{"formula": "Al2TaNbO8", "sg": "Cm", "case": "-3% biaxial strain in the (100) plane, other dimensions held", "xc": "revTPSS", "calculated minimum direct band gap [eV]": 4.156}
{"formula": "Ag3CuSe2", "sg": "R32", "xc": "HSE06 hybrid DFT", "calculated minimum direct band gap [eV]": 0.868}
{"formula": "K2Al2IBr5", "sg": "P1", "case": "in the K2In2IBr5 lattice", "xc": "BLYP", "calculated minimum direct band gap [eV]": 1.839}
{"formula": "RbNa2Bi", "sg": "Pmmn", "xc": "HSE12s", "calculated minimum direct band gap [eV]": 0.320}
{"formula": "Y4LaIn3O12", "sg": "P-1", "xc": "HSE06 hybrid DFT", "calculated minimum direct band gap [eV]": 4.631}
{"formula": "RbIBr2", "sg": "R-3m", "case": "in the KIBr2 lattice", "xc": "r2SCAN meta-GGA", "calculated minimum direct band gap [eV]": 2.363}
{"formula": "Al4CO4", "sg": "Cmc2_1", "case": "ε_biax = -1% in the (001) plane", "xc": "LAK", "calculated minimum direct band gap [eV]": 4.638}
{"formula": "Ga3Al4As6Sb", "sg": "Imm2", "xc": "BLYP", "calculated minimum direct band gap [eV]": 0.854}
{"formula": "GeF4", "sg": "C2/c", "xc": "r²SCANh", "calculated minimum direct band gap [eV]": 7.770}
{"formula": "Ag2HgSiS3Te", "sg": "Cm", "xc": "HSE06 hybrid DFT", "calculated minimum direct band gap [eV]": 1.394}
{"formula": "1T-HfSe2", "case": "[11-20], [1-100] shear strain component = +2.25%", "xc": "rev-vdW-DF2", "calculated minimum direct band gap [eV]": 1.230, "observed": "unstrained HfSe2 (1T, P-3m1): smallest direct gap 2.02 eV (reflectivity)"}
{"formula": "Ba2GaAgO4", "sg": "P4/mmm", "xc": "HSEsol", "calculated minimum direct band gap [eV]": 2.940}
{"formula": "Pb2Zn3S5", "sg": "R3m", "case": "under 3 GPa pressure", "xc": "r²SCAN0", "calculated minimum direct band gap [eV]": 2.427}
{"formula": "TlGaF6", "sg": "R-3", "xc": "QSGW", "calculated minimum direct band gap [eV]": 8.274}
{"formula": "C6H12S2", "sg": "P-1", "case": "at 1 GPa", "xc": "evGW0@r²SCAN", "calculated minimum direct band gap [eV]": 5.173}
{"formula": "C8H6Te2", "sg": "P21/c", "xc": "DFT-LDA", "calculated minimum direct band gap [eV]": 2.039}
{"formula": "alpha-Bi2SeO5", "sg": "Aem2", "xc": "rSCAN", "calculated minimum direct band gap [eV]": 3.356}
{"formula": "C12H8AgN5O3", "sg": "C2", "xc": "HSE06+D3", "calculated minimum direct band gap [eV]": 3.349}
{"formula": "BAl3P2As2", "sg": "Cmm2", "xc": "r2SCAN meta-GGA", "calculated minimum direct band gap [eV]": 1.172}
{"formula": "Pb3ZrTiSnO9", "sg": "Cm", "case": "ε_biax = -1.5% in the (010) plane", "xc": "r2SCAN meta-GGA", "calculated minimum direct band gap [eV]": 3.305}
{"formula": "C8H10N2", "sg": "P2_1/c", "case": "under 2 GPa pressure", "xc": "GW (G0W0 from PBEsol)", "calculated minimum direct band gap [eV]": 8.967}
{"formula": "Kr", "sg": "Im-3m", "case": "under 2 GPa pressure", "xc": "HSE06+D3", "calculated minimum direct band gap [eV]": 8.834, "observed": "Kr (solid, Fm-3m) at ambient pressure: band gap 11.6 eV (single crystal)"}
{"formula": "Zn2SnGeN4", "sg": "Pmn2_1", "case": "ε_biax = +2.25% in the (010) plane", "xc": "r2SCAN meta-GGA", "calculated minimum direct band gap [eV]": 0.865}
{"formula": "CsScMgF6", "sg": "P312", "xc": "DFT (PBEsol)", "calculated minimum direct band gap [eV]": 6.861}
{"formula": "Ca2MoSeO8", "sg": "I-4", "case": "[110], [001] shear strain component = +5.4%", "xc": "DD-RSH-CAM", "calculated minimum direct band gap [eV]": 7.265}
{"formula": "MgCdS2", "sg": "P4/mmm", "xc": "HSE06 hybrid DFT", "calculated minimum direct band gap [eV]": 2.503, "G_VRH [GPa]": 44.43, "Young's modulus E in the Hill approximation [GPa]": 112.7, "C11 [GPa]": 141.2, "C12 [GPa]": 50.11, "C13 [GPa]": 51.61}
{"formula": "C6H4BCl3N2Se", "sg": "C2/m", "case": "under 1.5 GPa pressure", "xc": "HISS", "calculated minimum direct band gap [eV]": 2.344}
{"formula": "CClN", "sg": "I4mm", "case": "under 1.5 GPa pressure", "xc": "MS0", "calculated minimum direct band gap [eV]": 5.787}
{"formula": "MgSbS2I", "sg": "C2/m", "case": "in the MgSbSe2I lattice", "xc": "HSE06 hybrid DFT", "calculated minimum direct band gap [eV]": 1.821}
{"formula": "C7H9N", "sg": "Fdd2", "case": "under 1.5 GPa pressure", "xc": "DD-r²SCANH", "calculated minimum direct band gap [eV]": 6.932}
{"formula": "GeH4", "sg": "C2/c", "xc": "RS-DDH", "calculated minimum direct band gap [eV]": 3.058, "median of the optical transition energies [eV]": 6.798}
{"formula": "C8H8Br4", "sg": "P2_1/c", "case": "ε_biax = +0.75% in the (001) plane", "xc": "HSE06+D3", "calculated minimum direct band gap [eV]": 4.595, "orientationally averaged effective hole mass (harmonic average) [m_e]": 1.661, "E(ε) − E(0) [meV per atom]": -0.010, "average of the two in-plane principal stresses (tension taken as positive) [GPa]": 0.117}